At the MACE-MPA-0 (machine-learned potential) level, CdAg2SiTe4 [I-42m] shows a c44 of 16.47 GPa, a Poisson's ratio (Hill) of 0.351, a polycrystalline longitudinal sound velocity of 3.122 km s⁻¹, a polycrystalline transverse sound velocity of 1.494 km s⁻¹ and an elastic-constant Debye temperature TD of 156.4 K.

At the PET-OMAD-S (machine-learned potential) level, Ga2InSbAs2 [Cm] shows a bulk modulus B0 of 54 GPa.

At the r2SCAN level, NiRhMo2 [Pmmm] shows a ρ of 10.67 g/cm3, a mean distance to the closest neighbouring atom of 2.617 Å, a unit-cell edge length a of 2.685 Å, a lattice constant b of 3.865 Å, a c-axis length of 5.300 Å and a mean bond length between the Rh site and its 12 nearest neighbours of 2.700 Å.

According to rVV10, Pt2Hf2Se7Te [Pm] has a density of states N(E) averaged over approximately EF ± 0.4 eV of 0.218 states/eV per atom.

At the PBEsol level, Sc3RuLi2 [P4/mmm] shows a cell volume per atom of 19.6 Å³/atom.

According to r2SCAN, TlInTeS4 [I-4] has an effective mass of electrons of 0.44 m₀.

At the SCAN+rVV10 level, ZnSn2CdO4 [Pm] shows an effective mass of electrons of 0.22 m₀.

According to LDA, Ni2PtMn [P4/mmm] has a cell volume per atom of 11.7 Å³/atom.

At the HSE06 level, corundum-type V2O3 [R-3c] shows a cell volume per atom of 10.1 Å³/atom. Measurements on it find a volume of 9.91 Å³/atom (diffraction).

According to PET-OMat-S (machine-learned potential), Zn2Ga2Sn2Sb5P [C2] has an arithmetic mean of the Voigt and Reuss shear moduli of 22.67 GPa, an aggregate Young's modulus Y (VRH) of 57.95 GPa, a Poisson's ratio (Hill) of 0.278, a polycrystalline longitudinal sound velocity of 3.750 km s⁻¹, a polycrystalline transverse sound velocity of 2.079 km s⁻¹ and an elastic-constant Debye temperature TD of 221.2 K.

At the PBEsol level, Y3LaSb2Se2 [Pm] ((100) in-plane biaxial strain of -1.5%) shows a cell volume per atom of 26.6 Å³/atom.

At the HSE06 level, chalcopyrite CuBSe2 [I-42d] shows a calculated minimum direct band gap of 2.382 eV.

At the PET-OMat-S (machine-learned potential) level, Cr4MnCaSe8 [F-43m] (+0.5% [111] uniaxial strain) shows a cell volume per atom of 23.2 Å³/atom.

At the PBEsol level, ordered Mo0.75W0.25O3 [Cm] ((001) in-plane biaxial strain of +2.4%) shows a strain energy Es of 5.499 meV per atom.

At the WC level, Mg2SrS3 [P-3m1] shows a cell volume per atom of 20.6 Å³/atom.

According to mBEEF, Au3V [P4/mmm] (remark: not the ground state; doubtful) has a cell volume per atom of 15.9 Å³/atom.

According to RPA@r2SCAN, Nb2TaWC2 [P3m1] has a ΔEf of -0.50 eV per atom.

According to HSE06, AgCuAl2 [R3m] has a ΔEf of -0.07 eV per atom.

At the PBEsol level, CdCu4S4Se [R3m] shows a ΔEf of -0.23 eV per atom.

At the rVV10 level, W2SnSe6 [C2/m] shows a lowest optical-branch frequency at the BZ center (negative for an imaginary mode) of 55.67 1/cm.

At the HSE06 level, BeHgCdSe3 [Imm2] shows a cell volume per atom of 24.6 Å³/atom.

According to PBEsol+SOC, trigonal BaSi2 [P-3m1] has a density of states N(E) averaged over approximately EF ± 0.2 eV of 0.327 states/eV per atom and a ⟨vF⟩ of 5.500 10⁵ m/s.

At the r2SCAN+D3(BJ)-ATM level, Nb3Ta3Zr2O12 [P1] shows a directional harmonic mean hole mass ⟨1/mh*⟩⁻¹ of 2.600 m₀.

At the HSE06 level, Pd5GeP [P4/mmm] shows a density of states N(E) averaged over approximately EF ± 0.2 eV of 0.379 states/eV per atom.